| Formula | Space group | Case | Theory | Remark | Highest phonon wavenumber at q = 0 (without LO–TO splitting) [cm⁻¹] | expt. |
|---|---|---|---|---|---|---|
| monoclinic As$_{3}$PTe$_{6}$ | Pm | - | r2SCAN+D3(BJ) | without LO-TO splitting | 266 | - |
| Ta2GaC MAX phase | P63/mmc | -2.4% biaxial strain in the (0001) plane | DFT (PBEsol) | without LO-TO splitting | 705 | - |
| tetragonal thorium nitride bromide | P4/nmm | -0.5% biaxial strain in the (001) plane | DFT-LDA | doubtful: it relaxed to a cell whose proportions differ from the given one's by over 8%; without LO-TO splitting | 565 | - |
| hexagonal LiCaP | P$\bar{6}$m2 | - | PET-OMat-S (machine-learned potential) | without LO-TO splitting | 474 | - |
| tetragonal La$_{2}$Ga$_{2}$AlAs$_{5}$ | I$\bar{4}$m2 | on the lattice of In2Ga2AlAs5 | DFT (PBEsol) | without LO-TO splitting | 358 | - |
| BaAuO2 | P63/mmc | +2.25% shear strain between [0001] and [11-20] | HSE06 hybrid DFT | doubtful: the run may have ended in a false, metastable or unconverged electronic or spin state; without LO-TO splitting | 768 | - |
| orthorhombic Ca$_{3}$SnF$_{2}$ | Cmcm | - | HSE06 hybrid DFT | without LO-TO splitting | 399 | - |
| 1T-silicon ditelluride | - | +1.2% biaxial strain in the (0001) plane | DFT-LDA | without LO-TO splitting | 310 | - |
| rhombohedral BeCd$_{3}$ZnTe$_{5}$ | R3m | - | r2SCAN meta-GGA | without LO-TO splitting | 461 | - |
| 1T-platinum disulfide | P$\bar{3}$m1 | -1.5% biaxial strain in the (10-10) plane | r2SCAN+D3(BJ) | without LO-TO splitting | 349 | PtS2 (P-3m1): highest zone-centre phonon = 343 cm⁻¹ (film, Raman) |
| trigonal Ga$_{2}$Al$_{2}$AsP$_{3}$ | P3m1 | - | PET-OMat-S (machine-learned potential) | without LO-TO splitting | 425 | - |
| VTa4NbC6 | P-3m1 | - | DFT (PBEsol) | without LO-TO splitting | 691 | - |
| rhombohedral RbBrF$_{2}$ | R$\bar{3}$m | - | DFT (PBEsol) | without LO-TO splitting | 457 | - |
| tetragonal PdInAgCu | P4mm | - | PET-OMAD-S (machine-learned potential) | without LO-TO splitting | 176 | - |
| trigonal TaMoSe$_{3}$Te | P3m1 | - | optB88-vdW | without LO-TO splitting | 295 | - |
| orthorhombic HfW$_{2}$Si$_{6}$ | C222 | - | DFT (PBEsol) | without LO-TO splitting | 423 | - |
| hexagonal molybdenum phosphide | - | - | DFT (PBEsol) | without LO-TO splitting | 412 | highest zone-centre phonon = 409 cm⁻¹ (single crystal, Raman at room temperature) |
| trigonal HfSn$_{2}$S$_{5}$Se | P3m1 | on the lattice of HfTi2S5Se | rVV10 | without LO-TO splitting | 368 | - |
| CaRhNiGe2 | I-4m2 | - | r2SCAN meta-GGA | without LO-TO splitting | 266 | - |
| orthorhombic InGaS$_{3}$ | Cmc2$_{1}$ | +1.5% biaxial strain in the (010) plane | r2SCAN+D3(BJ) | without LO-TO splitting | 382 | - |
| tetragonal Y$_{2}$CuAl | P4/mmm | - | HSE12s | without LO-TO splitting | 248 | - |
| orthorhombic Ta$_{4}$SiCN$_{2}$ | Pmm2 | - | PET-OMat-S (machine-learned potential) | without LO-TO splitting | 581 | - |
| Ni2CuGa | P4/mmm | +2.25% shear strain between [110] and [001] | HSE06 hybrid DFT | without LO-TO splitting | 275 | - |
| rhombohedral In$_{3}$GaSe$_{3}$S | R3m | - | r2SCAN+D3(BJ) | without LO-TO splitting | 278 | - |